DFT results

Experimentally, SrMnO3 (4H hexagonal perovskite, P63/mmc) has a band gap of 2.5 eV (film, UV-Vis transmission). Calculations on cubic SrMnO3 with LAK yield a calculated Eg (LAK) of 1.06 eV.